Computed values

According to hybrid DFT (HSE06), Li2MgZrSe4 (space group P2/m) has a calculated direct gap E$_{g}$,dir of 1.302 eV and a hole effective mass m$_{h}$* harmonically averaged over directions of 0.445 mₑ. According to r²SCAN+rVV10, Na$_{2}$ZnSnTe$_{4}$ (space group I$\bar{4}$) has a calculated direct gap E$_{g}$,dir of 1.564 eV. According to DSH, BeZn$_{2}$S$_{3}$ (space group Imm2) has a calculated direct gap E$_{g}$,dir of 4.753 eV. At the hybrid DFT (HSE06) level, sodium fluorotitanate (space group P$\bar{6}$2m) shows a calculated direct gap E$_{g}$,dir of 6.044 eV. At the DFT (LDA) level, MgZrIrTl (space group F$\bar{4}$3m) shows a calculated direct gap E$_{g}$,dir of 1.099 eV. According to GW (G₀W₀@r²SCAN), B$_{3}$N$_{2}$P (space group C222) has a calculated direct gap E$_{g}$,dir of 2.557 eV. According to hybrid DFT (HSE06), RbMgInCl$_{6}$ (space group P312) has a calculated direct gap E$_{g}$,dir of 5.331 eV. When GaAl2N3 (alloy, P63mc) is measured, the band gap is 4.87 eV (film, optical transmittance and reflectance). At the DFT (r2SCAN) level, GaAl2N3 (space group Imm2) (+0.75% uniaxial strain along [001]) shows a calculated direct gap E$_{g}$,dir of 3.790 eV. At the hybrid DFT (HSE06) level, AlTaO4 (space group I41/a) shows a calculated direct gap E$_{g}$,dir of 5.333 eV. According to hybrid DFT (HSE06), Cs$_{3}$KPt$_{2}$H$_{4}$ (space group P$\bar{4}$m2) has a calculated direct gap E$_{g}$,dir of 2.606 eV. According to hybrid DFT (HSE06), ScAlN$_{2}$ (space group P4/mmm) has a calculated direct gap E$_{g}$,dir of 1.821 eV. At the hybrid DFT (HSE06) level, lithium strontium orthosilicate (space group I$\bar{4}$2m) shows a calculated direct gap E$_{g}$,dir of 7.411 eV.